According to HSEsol, a (110) slab of ZnTe (zinc telluride) [F-43m, No. 216] (10.9 Å thick film) has an ionization potential of 5.80 eV. In the lab, it shows an ionisation energy of 5.76 eV ((110) face).